MS-PBEl run on tetragonal LaTiIr2Ga in I-4m2 finished: density of states within about 0.2 eV of the Fermi level = 0.779 states/eV per atom
r2SCAN+rVV10 run on MoN2F4 in P-1, -0.8% uniaxial strain along [100] finished: longest distance from F to its first shell of neighbours = 2.069 Å, mean transverse strain = 0.243 %
PET-OMat-S (machine-learned potential) run on tetragonal Ti2Co in I4/mcm (remark: without LO-TO splitting) finished: highest zone-center phonon frequency = 279 cm-1
optB86b-vdW run on orthorhombic ZrV3C4 in Pmm2, cell parameters taken from TiV3C4 finished: density of states within about 0.2 eV of the Fermi level = 0.512 states/eV per atom
r²SCAN run on SrZrSO6 in P312, +2.4% shear strain between [11-20] and [0001] finished: calculated band gap = 2.8 eV
PBEsol run on Mg5HgO6 in C2/m finished: transverse speed of sound in a polycrystal = 3.768 km/s, elastic Debye temperature = 574.1 K
PBEsol run on monoclinic Ru4CN2O in P2/m finished: volume = 10 Å³/atom
M06-SX run on orthorhombic CsS in Immm finished: calculated band gap = 2.6 eV
PBEsol run on tetragonal zircon bismuth orthovanadate in I41/amd, uniaxial [100] strain of -0.8% finished: volume = 14 Å³/atom; vs experiment: unstrained BiVO4 (I41/amd): volume = 14.63 Å³/atom (diffraction)
MS-PBEl run on tetragonal PtPdAgSi in P4mm finished: calculated band gap = 0.0 eV
PBEsol run on LaScIn2O6 in R-3, +0.8% uniaxial strain along [11-20] finished: calculated band gap = 2.8 eV
HSE06 run on L12 zirconium trialuminide in Pm-3m, under 6 GPa (remark: without LO-TO splitting) finished: highest zone-center phonon frequency = 358 cm-1
HSE06 run on tetragonal CsBe4P3 in P4/mmm finished: calculated smallest direct gap = 1.524 eV
HSE06 run on trigonal diantimony trioxide in P31c (remark: without LO-TO splitting) finished: highest zone-center phonon frequency = 714 cm-1; vs experiment: Sb2O3 (Pccn): highest zone-centre phonon = 683 cm⁻¹ (by Raman scattering)
PBEsol run on monoclinic KTl2TaO4 in Cm, (001)-plane biaxial strain: -1.5% finished: volume = 21 Å³/atom
HSE06 run on Sc3Te2Se in P-3m1, -3% uniaxial strain along [0001] (remark: without LO-TO splitting) finished: highest zone-center phonon frequency = 246 cm-1